First-principles data

PBEsol predicts that Gd₃Ga₅O₁₂ (GGG) (Ia3̄d) has a Voigt–Reuss–Hill shear modulus of 80.69 GPa, an E_Hill of 208.5 GPa, a second-order elastic constant C11 of 269.6 GPa, a second-order elastic constant C12 of 115.6 GPa, a second-order elastic constant C44 of 83.22 GPa and a largest atomic spin magnetic moment of 6.880 μ_B. Experiment gives it a shear modulus of 88.41 GPa (garnet, single crystal, 293 K, Hill average of single-crystal constants, adiabatic, ultrasonic pulse), a Young's modulus of 226.2 GPa (garnet, 298 K, Hill average of single-crystal stiffnesses), a C11 of 287.03 GPa (garnet, single crystal, 293 K), a C12 of 114 GPa (garnet, single crystal, 298 K) and a C44 of 90.3 GPa (garnet, single crystal, 293 K, sample labelled [110]).
SOGGA predicts that Sr₄SbAsBr₂ (I4̄m2) has a computed E_gap of 0.8 eV.
mBJ gives ordered SrCuCrTe₀.₅S₂.₅ (Pm) a largest atomic spin magnetic moment of 2.803 μ_B.
HSE06 gives Ag₂MnGaSe₄ (Ama2) a net magnetic moment μ of 0.5 μ_B/atom.
PET-OMAD-S (machine-learned potential) predicts that Ir₃Sn₄ (C2/m) (under uniaxial strain of -1.2% in the [100] direction) has a volume per atom of 20 A^3/atom.
PBEsol gives Co5Cu2 (C2/m) a N(E) within ~0.2 eV of EF of 1.082 states/eV per atom, a spin polarisation of the electronic states near the Fermi level of -71.61 % and a largest atomic spin magnetic moment of 1.646 μ_B.
PBEsol predicts that Cu₅PS₄Cl₂ (Amm2) has a CBM effective mass of 0.23 m_0.
SevenNet-l3i5 (machine-learned potential) gives TaZrSe₂ (P6₃/mmc) (remark: without LO-TO splitting) a maximum zone-center phonon frequency (no LO-TO splitting) of 274 cm⁻¹.
PBEsol predicts that Mg₂MnN₃ (P1̄) has a largest atomic spin magnetic moment of 0.941 μ_B.
LDA predicts that Sr₅PbS₆ (P3̄1m) has a computed E_gap of 2.3 eV.
MACE-MPA-0+D3(BJ) (machine-learned potential) gives ordered CdS₀.₂₅Se₀.₅Te₀.₂₅ (P4̄m2) a second-order elastic constant C44 of 19.74 GPa, a polycrystalline Poisson's ratio ν (Hill average) of 0.378, an aggregate compressional wave velocity VP of 3.395 km/s, a transverse wave speed cT in a polycrystalline solid of 1.505 km/s and an elastic Debye temperature θD of 163.9 K.
LAK gives WNb3S7Te (Pm) (+2.4% biaxial strain in the (001) plane) a N(E) within ~0.4 eV of EF of 0.511 states/eV per atom.
HSE06 gives Cd3Pb5O8 (Cm) a ⟨d⟩ from the Cd site to its 6 NNs of 2.601 Å.
MACE-MPA-0 (machine-learned potential) predicts that Ba2PbScTi2O9 (P-3m1) has a volume per atom of 13 A^3/atom.
PBEsol gives Nb₆Co₇ mu phase (5 GPa) a N(E) within ~0.4 eV of EF of 1.242 states/eV per atom, a spin polarisation of the electronic states near the Fermi level of -1.62 % and a largest atomic spin magnetic moment of 0.473 μ_B.
r²SCAN predicts that KAuCdSe₂ (P2/c) has a heat of formation of -0.8 eV/atom.
r²SCAN gives Ag₇Cu (C2/m) a mass density of 10.22 g/cm^3, an average distance from each atom to its closest neighbor of 2.780 Å, a lattice constant a of 9.618 Å, a b-axis length of 2.861 Å, a c-axis lattice parameter of 9.885 Å and an angle β between the conventional lattice vectors a and c of 102.0 °.
r2SCAN+D3(BJ) predicts that C₆H₉N₅Pd (P1̄) (8 GPa) has a lattice constant a of 5.881 Å, a b-axis length of 6.824 Å, a c-axis lattice parameter of 8.360 Å, a mass density of 2.658 g/cm^3, an average distance from each atom to its closest neighbor of 1.139 Å and a shortest H–X distance (X in the first shell) of 1.017 Å. In experiments on C6H9N5Pd (P-1), a = 6.906, b = 7.371, c = 8.784 Å (150 K, X-ray diffraction, on the paper's own axes).
WC predicts that RbGaP (C2/m) has a heat of formation of -0.4 eV/atom.
PBEsol gives CdGa₂SiAs₄ (I4̄2m) a hole conductivity effective mass (directional harmonic mean) of 0.066 m_0, a Voigt–Reuss–Hill shear modulus of 37.25 GPa, an E_Hill of 94.71 GPa, a second-order elastic constant C11 of 104.9 GPa and a second-order elastic constant C12 of 50.96 GPa.
HSE06 gives FeSi-type RuSi (P213) (+2.4% uniaxial strain along [110], other dimensions held) a computed E_gap of 0.7 eV. Experiment gives unstrained RuSi (P213) a band gap of 0.31 eV (activated resistivity).
rev-vdW-DF2 gives SO3 (P21/c) (+3% biaxial strain in the (001) plane, other dimensions held) a computed min. direct gap of 5.021 eV.
PBEsol predicts that ordered RuSi₀.₇₅Ge₀.₂₅ (R3) has a second-order elastic constant C33 of 399.5 GPa, a second-order elastic constant C44 of 96.08 GPa, a polycrystalline Poisson's ratio ν (Hill average) of 0.296, an aggregate compressional wave velocity VP of 6.399 km/s, a transverse wave speed cT in a polycrystalline solid of 3.447 km/s and an elastic Debye temperature θD of 484.8 K.
r²SCAN gives HfCoGe (Pnma) (remark: doubtful: the average over energy may be far from the value at the Fermi level itself, and can even change the other way) a N(E) within ~0.4 eV of EF of 0.655 states/eV per atom.